| Formula | Space group | lab value | Functional | Result |
|---|---|---|---|---|
| monoclinic perovskite BiMnO₃ | C2/c, monoclinic | saturation moment per atom = 0.784 μB (monoclinic distorted perovskite, magnetization) | r2SCAN+rVV10 | net moment 0.80 μB/atom |
| PrMgPb₆ | Fm3̄m, cubic | - | r2SCAN+rVV10 | energy of formation -0.23 eV/atom |
| FeCrF6 | R-3 | - | r2SCAN+rVV10 | splitting of the conduction edge between the spins 2.64 eV |
| CaIn₂S₄ | P3̄m1, trigonal | - | r2SCAN+rVV10 | energy of formation -1.21 eV/atom |